KP3O8 (P-3) by r²SCAN -> volume 12.4 Å³/atom
C4O2N4S2 (C2/m) by PBE+D3 -> volume 14.4 Å³/atom
tetragonal lanthanum platinum arsenide (LaPt₅As) (P4/mmm, no. 123) by PBE -> volume 18.3 Å³/atom
Tl4SiS4 (Cc) by PBE -> volume 30.3 Å³/atom
monoclinic manganese oxide (Mn₂O₃) (Cc, no. 9) by r2SCAN+U+rVV10 -> volume 10.3 Å³/atom; vs expt.: Mn2O3 (Ia-3): volume = 10.45 Å³/atom (diffraction)
LiV3O4 (I4/mmm) by HSE06 -> volume 9.2 Å³/atom
monoclinic sodium tungsten oxide (Na₂WO₄) (C2/c, no. 15) by PBE -> volume 13.8 Å³/atom; vs expt.: Na2WO4 (Fd-3m): volume = 13.59 Å³/atom (298 K, diffraction)
Th3O4NH (I-4m2) by r²SCAN -> volume 14.7 Å³/atom
Ba3Mn2Ni4P6 (I4/mmm) by r²SCAN -> volume 19.3 Å³/atom
orthorhombic thallium silver vanadium sulfide (Tl₂AgVS₄) (Fddd, no. 70) by r2SCAN+rVV10 -> volume 25.1 Å³/atom
orthorhombic CaB₆C₂ (Cmmm, no. 65) by r²SCAN -> volume 10.1 Å³/atom
trigonal silver copper fluoride (AgCuF₆) (P312, no. 149) by r²SCAN -> volume 11.8 Å³/atom
monoclinic Hf-Ir compound HfIr (P2₁/m, no. 11) by r²SCAN -> volume 17.6 Å³/atom
orthorhombic Ti₂O₇S (F222, no. 22) by HSE06 -> volume 17.8 Å³/atom
rhombohedral cesium lanthanum zinc telluride (CsLaZn₃Te₅) (R3m, no. 160) by r²SCAN -> volume 34.3 Å³/atom
NiRh2Sn2 (P-6m2) by r²SCAN -> volume 16.7 Å³/atom
trigonal lead thorium fluoride (PbThF₆) (P31c, no. 159) by r2SCAN+rVV10 -> volume 16.0 Å³/atom
cubic manganese bismuth arsenide (MnBiAs₂) (Fd3̄m, no. 227) by r²SCAN -> volume 22.2 Å³/atom
orthorhombic lanthanum nickel oxide (La₂Ni₂O₅) (Cmmm, no. 65) by r2SCAN+U -> volume 12.5 Å³/atom
cubic ordered K₀.₂₅Na₀.₇₅H (Pm3̄m, no. 221) by r²SCAN -> volume 16.4 Å³/atom
orthorhombic lanthanum ruthenium boride (LaRu₂B₂) (Fddd, no. 70), no spin by r²SCAN -> volume 15.1 Å³/atom
rhombohedral Ti₂Mg₂Sc₂LiC (R3̄m, no. 166) by r²SCAN -> volume 19.1 Å³/atom
Li4MgN2 (R-3m) by r²SCAN -> volume 9.3 Å³/atom
BiTaO4 (I41/a) by HSE06+D3 -> volume 13.0 Å³/atom; vs expt.: BiTaO4 (Pnna): volume = 13.72 Å³/atom (diffraction)
Hf2Ni2Bi (P4/mbm) by r²SCAN -> volume 17.5 Å³/atom
(PF3)(NH3) (Cm) by r2SCAN+D4 -> volume 12.8 Å³/atom
hexagonal cesium telluride (Cs₂Te) (P6₃/mmc, no. 194) by r²SCAN -> volume 48.9 Å³/atom
Nb3Fe3C (Fd-3m) by r²SCAN -> volume 13.6 Å³/atom
tetragonal CrNaPO₄ (P4₂/m, no. 84) by r2SCAN+U -> volume 14.3 Å³/atom
monoclinic FeLi₂SiO₄ (Pc, no. 7) by r2SCAN+U -> volume 10.4 Å³/atom; vs expt.: FeLi2SiO4 (Pmn21): volume = 10.44 Å³/atom (diffraction)
trigonal cesium bismuth fluoride (CsBiF₄) (P3̄m1, no. 164) by r2SCAN+rVV10 -> volume 19.4 Å³/atom
hexagonal manganese germanide (Mn₅Ge₃) (P6₃/mcm, no. 193) by r²SCAN -> volume 14.0 Å³/atom